Calculated properties

orthorhombic CSi (Imm2), substitutional N on the C site (NC), +2.25% biaxial strain in the (110) plane, 1/16 doping / PBE+D3 (remark: doubtful: it includes the strain energy of another functional's geometry) / substitutional energy -0.27 eV
Hf3NbC4 (R-3m), (11-20) surface, 4.9 Å film / DFT (r2SCAN) (remark: doubtful: it includes the strain energy of another functional's geometry) / E_surf 3.82 J/m2
Ti4InC2Sb (P-6m2) / DFT (PBE) / volume per atom 15.2 Å³/atom
rock-salt ScN (Fm-3m), neutral H interstitial, 32-atom cell, Sc-rich / PET-OMat-S (machine-learned potential) / formation energy E_f 0.85 eV
BAlP2 (R3m) / hybrid DFT (HSE06) / calculated Eg (direct) 2.334 eV
orthorhombic HfPbS3 (0 1 0) (Pnma), slab thickness = 5.7 Å / DFT (PBE) / ionisation energy 5.75 eV
C (Fd-3m), (111) surface, 8.2 Å film, hydrogen-capped / rev-vdW-DF2 / ionisation energy 3.98 eV
r-BN (R3m), ultrathin sheet, 1L / r2SCAN+rVV10 (remark: doubtful: it includes the strain energy of another functional's geometry) / E_form -1.39 eV per atom
orthorhombic ordered W0.5Mo0.5S2 (Pmmn), ultrathin sheet, 2L / HSE06@PBE / calculated band gap Eg 1.80 eV; vs measured: W0.5Mo0.5S2 (alloy, P63/mmc): band gap = 2.2 eV (1 layer, 300 K, scanning tunnelling spectroscopy)
monoclinic CdO3Sn2 (1 0 0) (C2/m), slab thickness = 13.7 Å / DFT (PBEsol) (remark: doubtful: it includes the strain energy of another functional's geometry) / E_surf 0.57 J/m2
monoclinic Hf2S4Se2Zr (C2/m) / r2SCAN+D3(BJ) (remark: doubtful) / CBM effective mass 0.61 m_0
monoclinic ordered In0.4Ga0.2Al0.4As (Cm) / PBE0@PBE / calculated largest gap near EF 1.514 eV / calculated electronic gap between occupied and empty levels 1.514 eV
monoclinic AsB2N (Pm), neutral missing As atom (VAs) (site 1 of 3), 24-atom supercell / DFT (PBEsol) / mean radial shift ⟨Δr⟩ of the defect's first neighbours (negative if inward) -0.310 Å / maximum displacement of a host atom from its unrelaxed position 0.587 Å
cubic CuMgSn (1 1 0) (F-43m), slab thickness = 6.5 Å / DFT (PBEsol) / ⟨dNN⟩ 2.622 Å / geometric slab thickness excluding atomic radii 4.478 Å / shortest interatomic contact 2.583 Å
monoclinic GeO6Ti2 (C2) / r2SCAN0 / calculated band gap Eg 6.54 eV
tetragonal GaLiO2 (P41212) / HSE06@PBE / calculated band gap Eg 5.04 eV; vs measured: GaLiO2 (Pna21): band gap = 5.6 eV (powder, optical band gap)
Na3Sc3Ag6As4P2 (P321), neutral Ag-on-As antisite (next to 6 Ag and 3 Na), 36-atom cell, from the pure elements / SevenNet-l3i5 (machine-learned potential) / formation energy E_f 0.83 eV
hexagonal C2MoSi (11-20) (P63mc), slab thickness = 6.2 Å / optB88-vdW (remark: doubtful: it includes the strain energy of another functional's geometry) / E_surf 2.18 J/m2
Y4P3S (Pm-3m) / DFT (LDA) / density of states within about 0.4 eV of the Fermi energy 0.196 states/eV per atom / E_mix (ref. YS and YP, both Fm-3m) -57.19 meV atom⁻¹
monoclinic Cu2Ni (1 1 0) (C2/m), slab thickness = 7.4 Å / DFT (PBE) / E_surf 1.77 J/m2
orthorhombic C2NbTi3 (Imm2), neutral missing Ti atom (VTi) (site 1 of 3), 24-atom simulation cell, with respect to the elemental phases / DFT (r2SCAN) / formation energy E_f 4.26 eV
tetragonal O2Si (I-4) / PBE+D3(BJ) (remark: doubtful: it includes the strain energy of another functional's geometry) / E_form -2.73 eV per atom; vs measured: O2Si (low-temperature quartz, P3121): formation enthalpy = -911.5 kJ/mol (298 K)
CsCl-type HfOs (1 1 0), slab thickness = 11.4 Å / DFT (PBE) / work function Φ 4.51 eV
hexagonal CaZn5 (P6/mmm) / DFT (PBEsol) / volumetric mass density 6.043 g cm⁻³ / ⟨dNN⟩ 2.657 Å / length of lattice vector a 5.298 Å / lattice constant c 4.148 Å / average distance between Zn and its 6 nearest neighbours 2.591 Å; vs measured: a = 5.4, c = 4.22 Å (Zn5Ca type)